Calculated properties

compound, space group, functional, volume [Å³ per atom], measured
Ni₇Pt₂B₈, "C2/m, #12", DFT-r2SCAN, 9, -
Fe₉O₁₀, "P1̄, #2", r2SCAN+U, 11, -
MgSi₇P₂, "I4̄m2, #119", DFT-r2SCAN, 21, -
CsMn₆Ge₂, "P4/mmm, #123", DFT-r2SCAN, 22, -
CsOs₁₆Si₁₄Sb₂, "I4/mmm, #139", DFT-r2SCAN, 15, -
HfPd₇, "Fm3̄m, #225", DFT-r2SCAN, 15, -
kagome-staircase Ni₃V₂O₈, -, r2SCAN+U, 11, volume = 10.65 Å³/atom (diffraction)
Ca(N₃)₂, "Fddd, #70", DFT-r2SCAN, 13, -
Ni20GaGe2B6, Fm-3m, DFT-r2SCAN, 10, -
Ba₁₅AgW₇ReO₄₀, "Cm, #8", DFT-HSE06, 15, -
LaTa2N4, Cmcm, DFT-r2SCAN, 12, -
La₄Cu₃Si₃Br, "P6̄m2, #187", DFT-r2SCAN, 23, -
YScN2, R-3m, DFT-HSE06, 13, -
BiInS₃, "Pnma, #62", r2SCAN+rVV10, 23, -
Rb₄Gd₂MgHfO₈, "Cmcm, #63", r2SCAN+rVV10, 16, -
CsSc₄SnO₂Te₂, "P3̄m1, #164", DFT-r2SCAN, 21, -
alpha-ZrMo₂O₈, -, r2SCAN+rVV10, 15, ZrMo2O8 (C2/c): volume = 13.00 Å³/atom (diffraction)
Cu₂NiGe, "Pmmn, #59", r2SCAN+rVV10, 12, -
CaSnF6, P21/c, rev-vdW-DF2, 17, -
MgTi₂N₃, "C2/m, #12", DFT-r2SCAN, 10, -
K5Pt2Au(HSO3)2(SO3)2Cl4, P1, DFT-r2SCAN, 19, -
Li7Ta11N16, P2/c, DFT-r2SCAN, 10, -
Sr₂Pd₂In, "C2/c, #15", r2SCAN+rVV10, 25, volume = 25.54 Å³/atom (diffraction)
WRu₃, "P6̄m2, #187", DFT-r2SCAN, 14, -